Simulation summary

Crystal, Symmetry, System, Functional, Remark, Result, expt.
La2Pd4Pt2Al, C2/m, +2.4% uniaxial strain along [001], r2SCAN-L, -, mean density of states in a window of roughly ±0.2 eV centred on EF 0.385 states/eV per atom, -
Ti7C2N5, C2/m, at 12 GPa, DFT-r2SCAN, -, calculated band gap 0.0 eV, -
L12 Fe3Ga, Pm-3m, moments aligned ↑↑↓, DFT-r2SCAN, -, mean density of states in a window of roughly ±0.2 eV centred on EF 0.760 states/eV per atom; mean magnitude of the group velocity on the Fermi surface 2.898 10⁵ m/s; spin polarization around the Fermi energy -13.60 %; maximum site-projected spin moment 2.862 Bohr magnetons, "Fe3Ga (Fm-3m): ordered moment 1.5 μB (for Fe, 298 K, site A)"
TiIr2Ga, I4/mmm, "uniaxial [001] strain of -3%, laterally clamped", MS1, -, mean density of states in a window of roughly ±0.2 eV centred on EF 0.232 states/eV per atom; mean magnitude of the group velocity on the Fermi surface 7.324 10⁵ m/s, -
CoCu3Al6, P3m1, -1% uniaxial deformation along [1-100], DFT-PBEsol, -, mean density of states in a window of roughly ±0.2 eV centred on EF 0.192 states/eV per atom; elastic strain energy 0.901 meV/atom; σ_uniaxial (tensile > 0) -1.956 GPa, -
Ti7Fe4Co2, C2/m, -, DFT-r2SCAN, doubtful, mean density of states in a window of roughly ±0.4 eV centred on EF 0.909 states/eV per atom; spin polarization around the Fermi energy 1.17 %; maximum site-projected spin moment 2.345 Bohr magnetons, -
NbSn2Te6, C2/m, -, TM, -, mean density of states in a window of roughly ±0.2 eV centred on EF 0.495 states/eV per atom, -
UNi5Al2, I4/mmm, -, DFT-r2SCAN, doubtful, mean atomic volume 13 Å^3/atom, -
Ag5SbO4Te, P4/nmm, -, SevenNet-l3i5 (machine-learned potential), -, mean atomic volume 19 Å^3/atom, -
LaZnHfAs3, P21/m, "uniaxial [001] strain of +2.4%, laterally clamped", DFT-PBEsol, -, mean density of states in a window of roughly ±0.4 eV centred on EF 0.147 states/eV per atom; elastic strain energy 4.618 meV/atom; σ_uniaxial (tensile > 0) 2.784 GPa, -
YTaN2O, P4mm, external pressure of 5 GPa, DFT-HSE06, -, effective mass of electrons 0.24 m_0, -
Zr2S3, C2/m, -, DFT (LDA), -, mean density of states in a window of roughly ±0.2 eV centred on EF 0.485 states/eV per atom, -
Pb4Fe3O8Cl, P4/mmm, external pressure of 6 GPa, DFT-PBEsol, doubtful, mean atomic volume 13 Å^3/atom, Pb4Fe3O8Cl (P4mm) at ambient pressure: volume 14.70 Å³/atom (diffraction)
LaMnSiN, P4/nmm, without spin polarization, HSE12, -, mean density of states in a window of roughly ±0.4 eV centred on EF 0.300 states/eV per atom, -
rock-salt YP, -, -, DFT (LDA), -, mean density of states in a window of roughly ±0.2 eV centred on EF 0.120 states/eV per atom; VRH shear modulus G 65.34 GPa; Hill Young's modulus EH 160.4 GPa; elastic tensor component C11 238.6 GPa; elastic tensor component C12 27.72 GPa; elastic tensor component C44 46.95 GPa, -
PtCo3Ge2, P-6m2, -, DFT-PBEsol, -, mean atomic volume 12 Å^3/atom, -
FeSi2, C2/m, -, optB88-vdW, -, mean density of states in a window of roughly ±0.2 eV centred on EF 0.398 states/eV per atom, -
CSe2, P63/mmc, -, DFT-HSE06, doubtful: it includes the strain energy of another functional's geometry, relative energy E_rel (reference: Cmce structure) 1115 meV/atom, -
CuPTe3, P42/mnm, -, MACE-MPA-0 (machine-learned potential), -, VRH shear modulus G 8.36 GPa; Hill Young's modulus EH 18.82 GPa; elastic tensor component C11 14.10 GPa; elastic tensor component C12 3.30 GPa; elastic tensor component C13 3.64 GPa; elastic tensor component C33 30.19 GPa, -
Pt3PdCo4, P4mm, -, EAM (force field), -, elastic tensor component C44 96.50 GPa; ν_VRH 0.368; vL (polycrystal) 4.551 km/s; S-wave velocity of the polycrystalline material 2.080 km/s; elastic Debye temperature θD 297.4 K, -
Zr3TiAs4, P3m1, external pressure of 7.5 GPa, DFT-r2SCAN, -, mean atomic volume 19 Å^3/atom, -
Li2HgBr4, I-4, -, HISS, -, calculated band gap 4.2 eV, -
Ag5CuO2Te, P4/mmm, -, MN15-L, -, mean density of states in a window of roughly ±0.2 eV centred on EF 0.101 states/eV per atom, -
Pt5Zn, P4/mmm, -, DFT-HSE06, -, mean atomic volume 15 Å^3/atom, -
Cu2SrSnSe4, I-42m, -, DFT-PBEsol, -, formation energy per atom -0.6 eV per atom, -
CrB-type LaGa, -, -, DFT-r2SCAN, -, calculated band gap 0.0 eV, -
LuLa3O, Pm-3m, -, LDA (VWN), -, mean density of states in a window of roughly ±0.4 eV centred on EF 0.936 states/eV per atom, -
chalcopyrite ZnSiAs2, -, -, PET-MAD-S 1.6 (machine-learned potential), -, mean atomic volume 22 Å^3/atom, -
Ca2Al2Se3Te2, P-3m1, -, r2SCAN+D3(BJ), -, formation energy per atom -1.4 eV per atom, -
Ti2MnF9, P-3m1, -, DFT-r2SCAN, -, magnetic moment 0.5 Bohr magnetons per atom, -
Ta8Cr, I4/mmm, -, DFT-PBEsol, -, ρ_calc 16.29 g/cm³; mean nearest-neighbour (NN) spacing 2.760 angstrom; a-axis lattice constant 9.731 angstrom; lattice parameter c 3.229 angstrom; average nearest-neighbor distance at the 8-coordinate Ta site 2.816 angstrom, -
MgCdSe2, Amm2, -, DFT-HSE06, -, ρ_calc 4.195 g/cm³; mean nearest-neighbour (NN) spacing 2.596 angstrom; a-axis lattice constant 4.433 angstrom; lattice parameter b 8.919 angstrom; lattice parameter c 11.80 angstrom; average nearest-neighbor distance at the 4-coordinate Se site 2.641 angstrom, -